Simulation summary

With r2SCAN meta-GGA, we obtain for Y4Mg5Al3 (P-6m2) a mass per unit volume of 3.28 g/cm³, a ΔE vs. competing phases of 34 meV per atom, an E_coh per atom of 3.25 eV per atom and a total DOS at the Fermi energy of 0.71 per eV per atom.
With r2SCAN meta-GGA, we obtain for CdNi(CN)4 (Immm) a calculated minimum direct band gap of 2.07 eV.
With r2SCAN+U, we obtain for Fe3O2F5 (C2) a formation enthalpy of -2.30 eV per atom.
Calculations on CuNi2(PO4)2 (P-1) with r2SCAN+U yield a mass per unit volume of 4.33 g/cm³.
With r2SCAN meta-GGA, we obtain for MoF3 (molybdenum trifluoride) (P4/mmm) a total magnetic moment per atom of 0.00 Bohr magnetons per atom.
Calculations on NaSmO2 (C2/c) with HSE06 hybrid DFT (remark: 4f levels left out) yield a calculated band gap of 5.40 eV.
Calculations on Ca3As4 (Pbam) with r2SCAN meta-GGA yield a total magnetic moment per atom of 0.00 Bohr magnetons per atom.
With r2SCAN+rVV10, we obtain for CsInBr2 (Pmm2) a mass per unit volume of 4.76 g/cm³ and an E_coh per atom of 2.96 eV per atom.
Calculations on CsSrBi (P4/nmm) with HSEsol yield a calculated minimum direct band gap of 1.41 eV, a mass per unit volume of 4.89 g/cm³ and a ΔE vs. competing phases of -56 meV per atom.
Calculations on Y2Pt6Cu11 (R-3m) with r2SCAN meta-GGA yield a cell volume per atom of 14.5 Å3/atom.
Calculations on TlCrSe2 (P6_3/mmc) with r2SCAN meta-GGA (remark: the magnetic order is undecided) yield a total magnetic moment per atom of 0.75 Bohr magnetons per atom.
Calculations on HCl (hydrogen chloride) (Cmc2_1) with r2SCAN+rVV10 yield a cell volume per atom of 18.0 Å3/atom. In the lab, it shows a volume of 19.77 Å³/atom (diffraction).